L10 NiFe [P4/mmm]; DFT-PBE; volume: 11.4 Å³ per atom; vs observed: volume = 11.49 Å³/atom (diffraction)
W2MoReS8 [Pmm2, #25]; PBE+D3(BJ); formation energy: -0.84 eV per atom